Li2TlI3 [P-4m2], at 4 GPa | PBEsol+D3(BJ) | calculated band gap: 2.07 eV
NbZr3N4 [Pmmm] | DFT-r2SCAN | calculated band gap: 0.00 eV
AlW [P4/nmm], fixed WSi cell | DFT-HSE06 | calculated band gap: 0.00 eV
CdFe2SiP [I4mm] | DFT-HSE06 | calculated band gap: 0.00 eV
In$_{2}$CoY [Cmcm] | AM05 | calculated band gap: 0.00 eV
V$_{2}$ZrS$_{3}$Se$_{3}$ [P3m1] | PBEsol+DMFT | calculated band gap: 0.00 eV
TiHf$_{2}$Se$_{3}$Te$_{3}$ [P3m1] | rev-vdW-DF2 | calculated band gap: 0.00 eV
Mg2Cu3Ge [R-3m] | WC | calculated band gap: 0.00 eV
NbCr3C4 [Pm-3m] | DFT-PBEsol | calculated band gap: 0.00 eV
AgCsI$_{2}$ [P4/nmm] | DFT-HSE06 | calculated band gap: 2.39 eV
SrCaYAgSe4 [P2/m] | rev-vdW-DF2 | calculated band gap: 0.80 eV
Sn$_{2}$VNb$_{5}$ [P$\bar{4}$m2] | DFT-HSE06 | calculated band gap: 0.00 eV
BeCdZn2Te4 [R3m] | revM06 | calculated band gap: 3.56 eV
MgCd2Zn4O7 [Cm], +1% biaxial strain in the (001) plane, other dimensions held | DFT-HSE06 | calculated band gap: 2.10 eV
Cu$_{2}$Sc$_{2}$Sr$_{3}$O$_{5}$Se$_{2}$ [I4/mmm] | DD-PBE0 | calculated band gap: 2.90 eV [experiment: band gap 2.9 eV]
Pd$_{3}$Mg$_{2}$Sb [P$\bar{3}$m1], (0001)-plane biaxial strain: -1.2% | DFT-HSE06 | calculated band gap: 0.00 eV